Computed values

Compound; Space group; Case; Theory; Remark; Result; observed
monoclinic NbVAs₄; Cm; (010) surface, thickness t = 10.1 Å; WC; doubtful: it includes the strain energy of another functional's geometry; specific surface energy 1.72 J/m2; -
monoclinic InGaN₂; Cm; -; GGA-PBEsol; -; "lattice parameter along the a axis 5.822 Å; b-axis lattice constant 10.07 Å; c lattice constant 5.429 Å; crystal density 6.651 g cm⁻³; nearest-neighbor distance averaged over all atoms 1.996 Å; β (conventional cell) 90.00 °"; -
m-HfO₂; -; -; HSE06@PBE; -; calculated energy band gap 5.86 eV; band gap = 5.7 eV (monoclinic)
rhombohedral CoPd; R-3m; (10-10) surface, thickness t = 5.3 Å; GGA-PBEsol; -; specific surface energy 2.06 J/m2; -
tetragonal Zn₂Cd₃S₄Te; I-4m2; neutral zinc-site vacancy (V_Zn), 30 atoms/cell; GGA-PBE; doubtful; total magnetic moment per cell 0.000 Bohr magnetons; -
monoclinic HfTiO₄; Pc; (010) surface, thickness t = 5.0 Å; GGA-PBEsol; doubtful: it includes the strain energy of another functional's geometry; specific surface energy 1.00 J/m2; -
rhombohedral CdZnS₂; R3m; (11-20) surface, thickness t = 5.9 Å; HSE06@PBE; -; IP 6.66 eV; -
zircon-type BTaO₄; -; (100) surface, thickness t = 9.3 Å; r²SCAN; -; electron affinity 4.14 eV; -
2H-BaMnO₃; P6₃/mmc; -; r²SCAN; -; "crystal density 5.810 g cm⁻³; nearest-neighbor distance averaged over all atoms 2.095 Å; lattice parameter along the a axis 5.702 Å; c lattice constant 4.877 Å; average distance between Mn and its 6 nearest neighbours 1.905 Å"; "a = 5.699, c = 4.815 Å (diffraction); BaMnO3 (β, hexagonal, P63/mmc): density = 6.07 g/cm³ (pycnometry)"
SnSi11; Cm; -; PET-OMAD-S (machine-learned potential); -; K0 82 GPa; -
Ga3Al2P5; R3m; (11-20) surface, 7.7 Å film; GGA-PBEsol; -; specific surface energy 0.91 J/m2; -
trigonal Ru₂Ni; P-3m1; silver on the nickel site (Ag_Ni), 25% Ag doping; GGA-PBEsol; -; "lattice parameter along the a axis 2.651 Å; c lattice constant 6.429 Å; mean distance between the dopant and its 12 nearest neighbours 2.676 Å; ΔV/V (per-atom volumes) 3.651 %"; -
hexagonal-diamond Ge; -; neutral copper at an interstitial site (Cuᵢ), 48 atoms/cell; GFN1-xTB (tight binding); -; calculated electronic gap between occupied and empty levels 0.000 eV; -
cubic CdSe; F-43m; (110) surface, thickness t = 4.3 Å; PBE0@PBE; -; calculated minimum vertical band gap 3.449 eV; bulk CdSe (zincblende, F-43m): band gap = 1.7 eV (300 K)
In3AlGa2P3As3; P31m; (10-10) surface, 18.5 Å film; GGA-PBE; -; electron affinity 4.07 eV; -
trigonal MgZn₃O₄; P3m1; (11-20) surface, thickness t = 4.9 Å; PET-OMat-S+D3(BJ) (machine-learned potential); -; specific surface energy 1.35 J/m2; -
trigonal Cd₂AsI; P3m1; -; DFT-LDA; -; volume 32.0 A^3/atom; -
kotoite (Mg₃B₂O₆); -; neutral hydrogen at an interstitial site (Hᵢ), 44 atoms/cell; GGA-PBEsol; -; largest displacement of a host atom 0.337 Å; -
hexagonal Mg₅Hg₃; P6₃/mcm; -; PBE+D3(BJ); -; density of states within about 0.4 eV of the Fermi energy 0.286 states/eV per atom; -
tetragonal RuAl₂; P4/mmm; neutral ruthenium-site vacancy (V_Ru), 24 atoms/cell; GGA-PBEsol; -; "average outward breathing displacement of the defect's nearest neighbours -0.009 Å; largest displacement of a host atom 0.091 Å"; -
orthorhombic NiS₂; Pnma; (001) surface, thickness t = 8.3 Å; GGA-PBE; -; specific surface energy 0.33 J/m2; -
cubic Cs₂SiF₆; Fm-3m; (110) surface, thickness t = 12.5 Å; GGA-PBE; doubtful: it includes the strain energy of another functional's geometry; specific surface energy 0.14 J/m2; -
triclinic GaAl₄AsSb₄; P1; (010) surface, thickness t = 6.5 Å; PET-OMat-S+D3(BJ) (machine-learned potential); -; specific surface energy 0.77 J/m2; -
vacancy-ordered double perovskite Rb2SnCl6; Fm-3m; -; PW91; -; calculated energy band gap 2.42 eV; optical gap = 4.42 eV (powder, diffuse reflectance)
orthorhombic SnO; Pmn2₁; two-dimensional crystal, 3L; r2SCAN+rVV10; -; IP 5.32 eV; SnO (P4/nmm): ionisation energy = 4.65 eV (film, p-type, measured in air, photoelectron spectroscopy in air)
WN; P3m1; neutral H interstitial, 36-atom cell; r2SCAN+D3(BJ); -; density of states within about 0.4 eV of the Fermi energy 0.577 states/eV per atom; -
orthorhombic LaSO; Cmce; (110) surface, thickness t = 10.9 Å; GGA-PBE; -; IP 3.70 eV; -
tetragonal Co₂GaAl; P4/mmm; -; GGA-PBE; -; E_form -0.42 eV/atom; -
sinoite (Si₂N₂O); -; (010) surface, thickness t = 8.3 Å; PW91; -; electron affinity 3.53 eV; -
W2B; I4/mcm; neutral H interstitial, 24-atom cell, W-rich; r²SCAN; -; formation enthalpy 0.85 eV; -
MoSeTe; P-6m2; V substituting for Mo (next to 6 Se), 1 in 8; rev-vdW-DF2; -; substitution energy E_sub -0.14 eV; -
rhombohedral YHf₂B₆; R-3m; -; GGA-PBEsol; -; "crystal density 9.096 g cm⁻³; nearest-neighbor distance averaged over all atoms 2.060 Å; lattice parameter along the a axis 5.502 Å; c lattice constant 10.67 Å; average distance between Y and its 12 nearest neighbours 2.562 Å; average distance between Hf and its 12 nearest neighbours 2.551 Å"; -